compound & space group & case & experiment & method & cell volume per atom [A^3/atom] \\
\hline
TiAgAl & I4mm & - & - & MACE-MPA-0 (machine-learned potential) & 16.4 \\
Ag & - & +0.75% biaxial strain parallel to (001) & unstrained Ag (Fm-3m): volume 17.06 Å³/atom (diffraction) & EAM (force field) & 17.2 \\
TaWMo$_2$ & F$\bar{4}$3m & - & - & GGA-PBE & 16.4 \\
RbO & P6$_3$/mmc & - & - & GGA-PBE & 22.3 \\